Crystal & Space group & System & Method & Remark & Result & measured \\
\hline
hexagonal Rh$_5$B$_4$ & P6$_3$/mmc & -0.5% uniaxial strain along [11-20] & PET-OMAD-S (machine-learned potential) & - & V/N 11 Å³/atom & unstrained Rh5B4 (P63/mmc): volume = 10.72 Å³/atom (diffraction) \\
orthorhombic Mn$_2$FeCo$_3$Ni$_6$ & Pmm2 & -0.8% biaxial strain in the (001) plane & DFT-PBE & - & a 3.518 Å; cell parameter along the b axis 3.521 Å; lattice constant c 10.80 Å; density ρ 8.624 g/cm3; ⟨d$_{NN}$⟩ 2.489 Å; minimum first-shell coordination distance d$_{min}$ of Mn 2.489 Å & - \\
orthorhombic MnFeCo$_2$Ni$_4$ & Pmm2 & +0.5% uniaxial strain along [001] & DFT-PBEsol & - & total magnetic moment per atom 1.3 μ_B/atom & - \\
Ga2Al3As5 & I-4m2 & -1.6% biaxial strain in the (001) plane & DFT-PBE & without LO-TO splitting & highest-frequency Γ mode without LO–TO splitting 386 cm^-1 & - \\
hexagonal CsMgCl$_3$ & P6$_3$/mmc & -0.5% biaxial strain in the (0001) plane & DFT-r2SCAN & - & computed band gap 5.9 eV & unstrained CsMgCl3 (P63/mmc): band gap = 8.5 eV \\
trigonal WReSe$_2$Te$_2$ & P3m1 & - & rev-vdW-DF2 & - & V/N 23 Å³/atom & - \\
tetragonal SrY$_2$Ta$_2$O$_9$ & I4/mmm & at 4 GPa & DFT-r2SCAN & - & computed band gap 2.6 eV & - \\
monoclinic CuGaSeTe & Cc & +2% biaxial strain in the (100) plane, other dimensions held & DFT-PBE & doubtful: the gap is so narrow that the bands may be crossed or inverted & computed minimum direct band gap 0.084 eV & CuGaSeTe (I-42d): band gap = 1.4 eV (film, optical transmittance and reflectance) \\
antiperovskite Co$_3$SnC & - & +1.2% biaxial strain in the (001) plane & DFT-PBEsol & - & density of states within about 0.2 eV of the Fermi energy 0.803 states/eV per atom; spin polarisation near the Fermi level -18.92 %; largest local spin magnetic moment μ$_{spin}$ 0.604 μ_B & - \\
tetragonal Cd$_2$HgTe$_3$ & I$\bar{4}$m2 & -2.4% biaxial strain in the (001) plane & DFT-PBEsol & - & lattice strain perpendicular to the (001) planes 3.261 % & - \\
tetragonal HgBr$_2$ & P4$_2$/nmc & - & LDA (VWN) & - & computed band gap 1.1 eV & HgBr2 (Cmc21): band gap = 3.3 eV \\
In2GaBAs4 & I-4 & -2% biaxial strain in the (100) plane & AM05 & - & harmonic mean of the directional hole effective masses 0.104 m_e & - \\
Cu2HOI & Pnma & at 8 GPa & DFT-PBEsol & - & density ρ 6.817 g/cm3; ⟨d$_{NN}$⟩ 1.720 Å; minimum first-shell coordination distance d$_{min}$ of O 0.996 Å; largest O–ligand distance in the first coordination shell 0.996 Å; volume change -23.06 % & - \\
cubic Ni$_3$Si & Pm$\bar{3}$m & - & DFT-r2SCAN & doubtful & density of states within about 0.2 eV of the Fermi energy 0.484 states/eV per atom & - \\
monoclinic YGaAl$_6$N$_8$ & Pm & - & PET-OMAD-S (machine-learned potential) & - & bulk modulus B$_0$ 174 GPa & - \\
InB4AlN6 & P3m1 & - & PET-OMat-S (machine-learned potential) & without LO-TO splitting & highest-frequency Γ mode without LO–TO splitting 1198 cm^-1 & - \\